At the PBEsol level, the (110) surface of BN (F-43m) (19.1 Å film) shows a nearest-neighbor distance averaged over all atoms of 1.541 Å, a vertical distance between the film's topmost and bottommost nuclei of 17.85 Å and a shortest interatomic contact of 1.454 Å.
According to PBE, a neutral Cs vacancy in Cl6 Cs1 K1 Te1 (F4̄3m, no. 216) (cell size N_atoms = 36) (remark: doubtful) has a total spin moment per cell of 1 Bohr magnetons.
At the PBEsol level, As3 K4 Mg4 Sb1 (I4mm, no. 107) (remark: doubtful) shows a mean clamped-ion dielectric constant of 7.162 and a directionally averaged long-wavelength refractive index of 2.676.
At the HSE06@PBE level, MgCd₂ZnO₄ (magnesium cadmium zinc oxide) (Pm, no. 6) shows a calculated largest Eg near the Fermi energy of 2.000 eV and a calculated HOMO-LUMO gap of 2.000 eV.
According to PBEsol, In-site Zn (site 2 of 2) in InGa₂As₃ (indium gallium arsenide) (R3, no. 146) (substitution level 1/4) has an a of 7.010 Å, a unit-cell edge length c of 20.20 Å, a mean dopant-site bond length (CN = 4) of 2.427 Å and a change in cell volume per atom of -2.357 %.
At the vdW-DF2 level, cooperite (PtS) shows a Hill shear modulus of 30.04 GPa, an E_VRH of 82.31 GPa, a c11 of 156.8 GPa, a c12 of 46.43 GPa, a c13 of 87.71 GPa and a c33 of 238.1 GPa.
According to PET-OMat-S+D3(BJ) (machine-learned potential), Cs2 F3 H3 Mn1 (Fmm2, no. 42) has a compression modulus of 15 GPa.
According to r2SCAN, Be₂Cd₂HgTe₅ (beryllium cadmium mercury telluride) (R3m, no. 160) has a me* of 0.12 m_e.
According to LDA, the (100) surface plane of Ta-W-Mo compound TaW₂Mo₂ (C2/m, no. 12) (12.9 Å thick film) (remark: doubtful: it includes the strain energy of another functional's geometry) has an E_surf of 4.02 J m-2.
According to PBE, the (110) surface plane of Cu-Ni compound CuNi (P4/mmm, no. 123) (3.5 Å thick film) has a net magnetic moment μ of 0.33 μB/atom.
At the SevenNet-l3i5 (machine-learned potential) level, the (001) surface of Ba2HfO4 (I4/mmm) (6.8 Å film) shows an E_surf of 0.49 J m-2.
According to PBEsol, a neutral Co-on-In antisite in shandite Co₃InSnS₂ (supercell size: 28 atoms, reference: pure elements) has a formation energy E_f of 2.96 eV.
According to PBE, MgCd₂Zn₃O₆ (magnesium cadmium zinc oxide) (P3m1, no. 156) has a Hill shear modulus of 31.47 GPa, an E_VRH of 86.10 GPa, a c11 of 147.8 GPa and a c12 of 83.97 GPa.
At the HSEsol level, Al4 Ga4 Ge1 O20 Si3 (P1, no. 1) (remark: doubtful: it includes the strain energy of another functional's geometry) shows an excess enthalpy over a mechanical mixture of Pc GaAlGeO₅ and Pc GaAlSiO₅ of 2.485 meV/atom.
At the PBEsol level, Hf (Cmcm, no. 63) shows a density of states within about 0.4 eV of the Fermi energy of 0.912 states/eV per atom.
At the PBE0 level, Hg2 S2 Se1 Zn1 (P3m1, no. 156) shows a calculated largest Eg near the Fermi energy of 1.132 eV and a calculated HOMO-LUMO gap of 1.132 eV.
At the r2SCAN+D3(BJ) level, a (100)-oriented Ba1 Cd1 F1 P1 surface (P4/nmm, no. 129) (6.6 Å thick film) shows a calculated band gap Eg of 1.01 eV.
According to LDA, Ir-site Al in alpha-Na₂IrO₃ (with 25% aluminum) (remark: doubtful) has a density of states within about 0.4 eV of the Fermi energy of 0.508 states/eV per atom, a degree of spin polarisation around EF of -5.45 % and a total spin moment per cell of 0.806 Bohr magnetons.
According to LDA, the (0001) surface plane of AgCu₃O₂ (silver copper oxide) (R3̄m, no. 166) (9.4 Å thick film) (remark: doubtful: it includes the strain energy of another functional's geometry) has an E_surf of 0.52 J m-2.
According to LDA, a (110) film of HgTe (about 7 Å thick, with S for the outermost Te) has an electron affinity χ of 5.50 eV.
According to LDA, Bi2Te3-type In₂Te₃ has a mean atomic volume of 28.7 Å3/atom. When In2Te3 (F-43m) is measured, the volume is 35.18 Å³/atom (diffraction).
According to HSE06@PBE, HfSi5N8 (I-4) has a calculated largest Eg near the Fermi energy of 4.795 eV and a calculated HOMO-LUMO gap of 4.795 eV.
According to r2SCAN, LaMn₂Ir₂As₁₂ (lanthanum manganese iridium arsenide) (C2/m, no. 12) (remark: doubtful: it includes the strain energy of another functional's geometry) has a ΔHf of -0.49 eV/atom.
At the rev-vdW-DF2 level, a neutral F interstitial in trigonal Te (P3₂21, no. 154) (cell size N_atoms = 27) shows a maximum host-atom displacement of 0.260 Å.